| compound | space group | system | theory | remark | result | observed |
|---|---|---|---|---|---|---|
| TiNi3SiGe | P-6m2 | - | PET-MAD-S 1.6 (machine-learned potential) | - | volume per atom 12.4 Å³/atom | - |
| CoNiAl2 | Pmma | +2% biaxial strain in the (010) plane, other dimensions held | DFT (PBEsol) | - | density of electronic states g(E) within roughly 0.2 eV on either side of the Fermi level 0.546 states/eV per atom; strain energy E_s 10.39 meV atom⁻¹; average in-plane stress (tensile positive) 7.282 GPa | - |
| In7AlSb8 | Amm2 | -3% uniaxial strain along [010], other dimensions held | hybrid DFT (HSE06) | - | calculated smallest valence-to-conduction band gap at the same k-point 0.567 eV; strain energy E_s 8.467 meV atom⁻¹; longitudinal stress in uniaxial tension (+) or compression (−) -2.695 GPa | - |
| delafossite ScCuO2 | R-3m | +4.5% biaxial strain in the (0001) plane | hybrid DFT (HSE06) | - | calculated electronic band gap 3.61 eV | unstrained ScCuO2 (3-layer polytype, R-3m): optical gap 3.88 eV (powder, UV-vis absorption spectra) |
| Eu2O2S | P-3m1 | - | LDA (VWN) | - | magnetic moment 2.40 μ_B/atom | - |
| Bi2Se3 | P21/m | - | optPBE-vdW | - | calculated electronic band gap 0.98 eV | Bi2Se3 (rhombohedral tetradymite, R-3m): band gap 0.22 eV (10 K, luminescence) |
| Fr4Mg2TeSe3 | Cm | - | PET-MAD-S 1.6 (machine-learned potential) | without LO-TO splitting | highest optical phonon frequency at Γ 314 cm^-1 | - |
| Ge4S3Te | C2/m | - | DFT (r2SCAN) | - | volume per atom 21.5 Å³/atom | - |
| Co3Si | P63/mmc | - | AM05 | - | density of electronic states g(E) within roughly 0.2 eV on either side of the Fermi level 1.090 states/eV per atom | - |
| Ca4Mn4P4CN3 | I4mm | - | PBEsol+DMFT | - | calculated electronic band gap 0.00 eV | - |
| PdPt2AgO6 | Cmmm | +2.4% biaxial strain in the (001) plane, other dimensions held | PBEsol+DMFT | - | maximum dynamically screened moment of a d shell in the paramagnetic state 0.000 μ_B; largest equal-time local magnetic moment of any d shell 0.845 μ_B; mass enhancement m*/m 1.000 | - |
| Hf4Ru5Li | P4/mmm | - | DFT (PBEsol) | doubtful: the average over energy may be far from the value at the Fermi level itself, and can even change the other way | density of electronic states g(E) within roughly 0.2 eV on either side of the Fermi level 0.702 states/eV per atom | - |